Ge3As4 (space group No. 159); MACE-MPA-0 (machine-learned potential); elastic tensor component C44: 12.99 GPa; polycrystalline Poisson's ratio ν (Hill average): 0.336; vL (polycrystal): 3.482 km s⁻¹; transverse wave speed cT in a polycrystalline solid: 1.731 km s⁻¹; Debye temperature ΘD from the average sound velocity: 197.0 K
Ta4CN (space group P31m), +0.5% biaxial strain in the (0001) plane; DFT-PBEsol; cell volume per atom: 13.4 Å3/atom
cadmium mercury zinc selenide Cd3HgZn2Se6 (space group No. 8); DFT (LDA) (remark: doubtful: it includes the strain energy of another functional's geometry); formation enthalpy: -0.49 eV/atom
lanthanum oxychloride (space group No. 129), lattice parameters set to YOCl values; DFT-PBEsol; wavenumber of the lowest-lying optical phonon at the Brillouin zone centre (negative if imaginary): 133.4 cm-1; average ε∞: 4.857; polarization-averaged long-wavelength refractive index: 2.204; ne − no: -0.014
TiSi2O6 (space group C222), at 12 GPa; PET-OMAD-S (machine-learned potential); cell volume per atom: 14.1 Å3/atom
oldhamite (calcium sulfide), +0.75% (001) biaxial strain; WC (remark: doubtful); electron effective mass m*: 0.42 mₑ
intermetallic Ti8V2CuSn6 (space group No. 162); DFT-PBE; lattice constant a: 8.094 Å; lattice constant c: 5.465 Å
ordered Hf0.25Ti0.75O2 (space group No. 8), -1% (100) biaxial strain; DFT-PBEsol; cell volume per atom: 12.4 Å3/atom
TiMoN2O2 (space group No. 12), -0.5% (010) biaxial strain; DFT-PBEsol; strain energy: 0.818 meV/atom; mean in-plane stress (negative in compression): -1.874 GPa
Nb5MoC3N3 (space group No. 156), -1.5% (0001) biaxial strain; SevenNet-l3i5 (machine-learned potential); cell volume per atom: 10.8 Å3/atom
δ′-niobium nitride (space group No. 194), P63/mmc configuration 2 prior to optimization; optB86b-vdW; cell volume per atom: 10.8 Å3/atom; vs expt.: volume 10.55 Å³/atom (diffraction)
SnWO5 (space group Pmn21); DFT-PBEsol; cell volume per atom: 14.1 Å3/atom